DFT results

With DFT-PBEsol, we obtain for Nd2Au2GaBi (space group P-6m2) a lattice constant a of 4.702 Å, a lattice constant c of 7.526 Å, a density of 11.07 g/cm³ and a mean distance to the nearest neighbour of 2.883 Å.
Calculations on ordered In0.5Ga0.5Se (space group R3m) with PBE+D3(BJ) (remark: without LO-TO splitting) yield a top optical phonon of 263 cm⁻¹.
Calculations on Ga4C (space group P-43m) with PBEsol+D3(BJ) yield a density of states within about 0.2 eV of the Fermi level of 0.316 states/eV per atom.
Calculations on TiCoBi (space group F-43m) (on the lattice of ZrCoBi) with mBJ (remark: doubtful) yield a hole mass (harmonic mean over directions) of 0.473 m_e and a largest spin moment on one atom of 0.654 μB.
With PET-OMAD-S (machine-learned potential), we obtain for pyrite-type palladium diselenide (-0.75% biaxial strain in the (110) plane) a volume of 19.3 Å³ per atom. When unstrained PdSe2 (Pbca) is measured, the volume is 21.20 Å³/atom (diffraction).
With DFT (r2SCAN), we obtain for Co2Pd3Ni3Ge8 (space group Pm) (+0.8% biaxial strain in the (100) plane) a computed band gap of 0.00 eV.
Calculations on TaVO5 (space group Cmcm) (at 2 GPa) with PBE0 yield a computed band gap of 3.24 eV.
Calculations on Ca2SnSb (space group Amm2) (+2.4% biaxial strain in the (010) plane) with DFT-PBEsol yield a density of states within about 0.2 eV of the Fermi level of 0.623 states/eV per atom, a mean Fermi velocity of 4.811 10⁵ m/s and a mean in-plane stress, positive in tension of 1.734 GPa.
Calculations on NbPBr (space group P-6m2) with LAK yield a computed band gap of 0.00 eV.
With DFT-PBE, we obtain for BaFe9As2P3 (space group P63/mmc) a net moment of 0.76 μB per atom.
Calculations on Ag2HgTiO4 (space group P-3m1) with DFT-PBEsol yield an energy of formation of -0.99 eV per atom.
With DFT-PBEsol, we obtain for Cu (copper) (space group Fm-3m) a lattice constant a of 3.572 Å, a density of 9.263 g/cm³ and a mean distance to the nearest neighbour of 2.526 Å. Experiment gives it a = 3.61 Å (fcc, 298 K) and a density of 8.93 g/cm³ (wire).
With HSEsol, we obtain for YSc2In2N5 (space group Immm) (+0.8% biaxial strain in the (001) plane) a computed smallest direct gap of 1.974 eV.
With DFT (LDA), we obtain for CrMoN2 (space group R-3m) (remark: not the ground state; doubtful: it includes the strain energy of another functional's geometry) an energy of formation of -0.85 eV per atom.
Calculations on MoRe3S4Te4 (space group R3m) with SevenNet-l3i5 (machine-learned potential) (remark: without LO-TO splitting) yield a top optical phonon of 411 cm⁻¹.
With GFN1-xTB (tight binding), we obtain for Ge2Si (space group P3m1) (+4.5% biaxial strain in the (0001) plane) (remark: doubtful: so small a gap may close between the k-points) a computed band gap of 0.06 eV.
With DFT-PBEsol, we obtain for hexagonal Gd2O3 (space group P-3m1) a volume of 13.9 Å³ per atom. In the lab, Gd2O3 (Ia-3) shows a volume of 15.70 Å³/atom (diffraction).
Calculations on ordered Ta0.5Nb0.5Si (space group R-3m) with DFT-PBE yield a density of states within about 0.2 eV of the Fermi level of 0.638 states/eV per atom and a mean Fermi velocity of 4.923 10⁵ m/s.
With SevenNet-0 (machine-learned potential), we obtain for Lu4PO4Cl (space group C2/m) a shear modulus (Hill average) of 36.10 GPa and a Young's modulus (Hill average) of 92.11 GPa.
Calculations on MnCoNi6 (space group P4/mmm) (+1.6% biaxial strain in the (001) plane, other dimensions held) with SevenNet-0 (machine-learned potential) yield an energy relative to the unstrained cell of 6.677 meV/atom and a mean in-plane stress, positive in tension of 5.856 GPa.
Calculations on PtNi3Ge4 (space group Pm) (+4.5% biaxial strain in the (001) plane, other dimensions held) with PET-OMat-S (machine-learned potential) yield an energy relative to the unstrained cell of 50.34 meV/atom and a mean in-plane stress, positive in tension of 11.02 GPa.
Calculations on Pb3HgTe4 (space group R3m) with DFT (r2SCAN) yield a mean electron mass of 0.12 electron masses.
With hybrid DFT (HSE06), we obtain for rutile nickel difluoride (space group P42/mnm) (-0.8% biaxial strain in the (001) plane) a computed smallest direct gap of 5.995 eV and a largest spin moment on one atom of 1.779 μB. Experiment gives unstrained NiF2 (P42/mnm) a band gap of 9.0 eV. Experiment gives unstrained NiF2 (rutile, P42/mnm) an ordered moment of 2 μB (for Ni).
With DFT-PBEsol, we obtain for an ultrathin sheet of MoS2 (molybdenum(IV) sulfide) (-1.6% uniaxial strain in its plane, at right angles to a shortest lattice vector) an energy relative to the unstrained cell of 3.312 meV/atom and a uniaxial stress, positive in tension of -2.240 N/m.